DFT results

Ag5AsSe6 (C2/m) by r2SCAN -> average volume per atom 21.0 Å³ per atom
trigonal RbTlPaCl6 (P-31c, no. 163) by r²SCAN+rVV10 -> average volume per atom 34.6 Å³ per atom
orthorhombic YIrGa4 (Cmcm, no. 63) by r2SCAN -> average volume per atom 17.9 Å³ per atom
ScNi2Si2 (I4/mmm) by r2SCAN -> average volume per atom 13.7 Å³ per atom
monoclinic Tl3La2ScSe6 (C2/m, no. 12) by r²SCAN+rVV10 -> average volume per atom 29.6 Å³ per atom
monoclinic (NH4)3Zr2(SO4)F9·2H2O (C2/m, no. 12) by r²SCAN+rVV10 -> average volume per atom 8.7 Å³ per atom; vs measured: volume = 9.04 Å³/atom (diffraction)
hexagonal GdZnGe (P6_3/mmc, no. 194) by r2SCAN -> average volume per atom 20.6 Å³ per atom
trigonal SrMg2MnH8 (P-3m1, no. 164) by r2SCAN -> average volume per atom 9.8 Å³ per atom